AgAlP2Se6 (space group C2, monoclinic) was studied in r2SCAN+rVV10 (remark: without LO-TO splitting), where its highest optical phonon frequency at Γ equals 481 cm-1.

Within DFT-r2SCAN, Ba3Sb2O6 (space group P-1) (remark: without LO-TO splitting) is found to have a highest optical phonon frequency at Γ of 697 cm-1.

Within r2SCAN+U, FeIrO6Sr (space group P312, trigonal) (remark: without LO-TO splitting) is found to have a highest optical phonon frequency at Γ of 719 cm-1.

Within DFT-r2SCAN, Co5Sb5V4 (space group I-4, tetragonal) (remark: without LO-TO splitting) is found to have a highest optical phonon frequency at Γ of 317 cm-1.

α-AlLiO2 (space group R-3m, rhombohedral) was studied in DFT-r2SCAN (remark: without LO-TO splitting), where its highest optical phonon frequency at Γ equals 733 cm-1.

Within DFT-r2SCAN, KNd2NbO6 (space group C2/m) (remark: without LO-TO splitting) is found to have a highest optical phonon frequency at Γ of 798 cm-1.

Within DFT-r2SCAN, Ag3CuF8 (space group R-3m, rhombohedral) (remark: without LO-TO splitting) is found to have a highest optical phonon frequency at Γ of 478 cm-1.

C6Mn23 (space group Fm-3m, cubic) was studied in DFT-r2SCAN (remark: without LO-TO splitting), where its highest optical phonon frequency at Γ equals 540 cm-1.

La3ONSe2 (space group C2/m) was studied in DFT-r2SCAN (remark: without LO-TO splitting), where its highest optical phonon frequency at Γ equals 526 cm-1.

Within DFT-r2SCAN, CrN3Sr3 (space group P63/m, hexagonal) (remark: without LO-TO splitting) is found to have a highest optical phonon frequency at Γ of 847 cm-1.

mullite-type Bi2Fe4O9 was studied in PBEsol+U (remark: without LO-TO splitting), where its highest optical phonon frequency at Γ equals 811 cm-1. In the lab, it shows a highest zone-centre phonon of 812 cm⁻¹ (FTIR powder absorption).

AsGaO3 (space group Pcca, orthorhombic) was studied in DFT-r2SCAN (remark: has imaginary modes; without LO-TO splitting), where its highest optical phonon frequency at Γ equals 848 cm-1.